Simulation summary

Q: What does r2SCAN meta-GGA give for Ac2BeO4 (space group Pnma, no. 62)?
A: The volume is 13.7 Å³ per atom.

Task: estimate the r2SCAN meta-GGA result for Rh2ScZn3 (space group P-3m1, no. 164).
Answer: volume 14.6 Å³ per atom

Task: estimate the r2SCAN meta-GGA result for H6LuNaRu (space group F-43m, no. 216).
Answer: volume 9.1 Å³ per atom

Task: estimate the r2SCAN+rVV10 result for H8OsSr (space group Ccce, no. 68).
Answer: volume 9.2 Å³ per atom

Q: What does r2SCAN meta-GGA give for CaGeHZn (space group P4/nmm, no. 129)?
A: The volume is 16.4 Å³ per atom.

Task: estimate the r2SCAN+rVV10 result for In2MoS2 (space group P-3m1).
Answer: volume 21.1 Å³ per atom

Task: estimate the r2SCAN meta-GGA result for lead(II) selenate (PbSeO4) (space group Pmn21, no. 31).
Answer: volume 16.2 Å³ per atom
In experiments on PbSeO4 (Pnma), the volume is 14.37 Å³/atom (diffraction).

Q: What does r2SCAN meta-GGA give for BN (space group P-6m2)?
A: The volume is 9.3 Å³ per atom.
When BN (F-43m) is measured, the volume is 5.91 Å³/atom (diffraction).

Task: estimate the r2SCAN+rVV10 result for Cu3NbS2Se2 (space group P-42m, no. 111).
Answer: volume 21.1 Å³ per atom

Q: What does r2SCAN+rVV10 give for BaSrZnWO6 (space group F-43m)?
A: The volume is 12.8 Å³ per atom.

Q: What does r2SCAN+U give for P3-type sodium cobalt oxide?
A: The volume is 9.4 Å³ per atom.

Q: What does r2SCAN meta-GGA give for Nb2VN3 (space group P-62m)?
A: The volume is 10.9 Å³ per atom.

Task: estimate the r2SCAN+rVV10 result for Cd2P2Sr (space group P-3m1, no. 164).
Answer: volume 23.6 Å³ per atom

Q: What does r2SCAN meta-GGA give for thallium indium telluride (TlInTe2) (space group Fd-3m, no. 227)?
A: The volume is 32.3 Å³ per atom.
Experimentally, TlInTe2 (I4/mcm) has a volume of 32.38 Å³/atom (diffraction).

Q: What does r2SCAN+rVV10 give for NbSnV2 (space group P42/mmc, no. 131)?
A: The volume is 16.7 Å³ per atom.

Q: What does r2SCAN meta-GGA give for RbAc2CuTeSe3 (space group Cmcm)?
A: The volume is 33.3 Å³ per atom.

Q: What does r2SCAN meta-GGA give for NdSi2Tc6 (space group I4/mmm, no. 139)?
A: The volume is 16.1 Å³ per atom.

Task: estimate the r2SCAN meta-GGA result for Ga6NiU2 (space group Fm-3m, no. 225).
Answer: volume 18.1 Å³ per atom

Task: estimate the r2SCAN meta-GGA result for KGeSiH (space group Pmn21).
Answer: volume 21.3 Å³ per atom

Q: What does r2SCAN+D4 give for Bi2BrCl5 (space group C2/m)?
A: The volume is 31.1 Å³ per atom.

Q: What does DFT (PBE) give for C4Ta3Zr (space group P4/mmm, no. 123)?
A: The volume is 11.6 Å³ per atom.

Q: What does r2SCAN+rVV10 give for AlF4O2V (space group Pc, no. 7)?
A: The volume is 11.0 Å³ per atom.

Task: estimate the r2SCAN+rVV10 result for BZO (BaZrO3) (space group Imma, no. 74).
Answer: volume 14.7 Å³ per atom
In the lab, BaZrO3 (Pm-3m) shows a volume of 14.73 Å³/atom (diffraction).

Q: What does r2SCAN meta-GGA give for orthorhombic molybdenum monoboride?
A: The volume is 10.3 Å³ per atom.
In experiments on MoB (I41/amd), the volume is 10.23 Å³/atom (diffraction).

Q: What does r2SCAN meta-GGA give for LiPt2Zn (space group P-6m2, no. 187)?
A: The volume is 14.2 Å³ per atom.

Q: What does r2SCAN meta-GGA give for AlMg2 (space group P-62m, no. 189)?
A: The volume is 20.3 Å³ per atom.

Task: estimate the r2SCAN meta-GGA result for Cu2Te4TiZn (space group Pmn21, no. 31).
Answer: volume 27.6 Å³ per atom

Q: What does r2SCAN meta-GGA give for In2IrMg (space group Fm-3m, no. 225)?
A: The volume is 18.1 Å³ per atom.

Q: What does r2SCAN+rVV10 give for F6PbZn (space group R-3, no. 148)?
A: The volume is 13.2 Å³ per atom.
Measurements on it find a volume of 13.86 Å³/atom (diffraction).

Q: What does DFT (PBEsol) give for Cs2AgYCl6 (space group Fm-3m)?
A: The volume is 29.6 Å³ per atom.

Q: What does r2SCAN+rVV10 give for AuCl3Cs (space group P4/mbm, no. 127)?
A: The volume is 28.7 Å³ per atom.
In the lab, AuCl3Cs (Fm-3m) shows a volume of 28.61 Å³/atom (diffraction).

Task: estimate the r2SCAN+rVV10 result for Cd3GeK2P4 (space group Cm, no. 8).
Answer: volume 24.6 Å³ per atom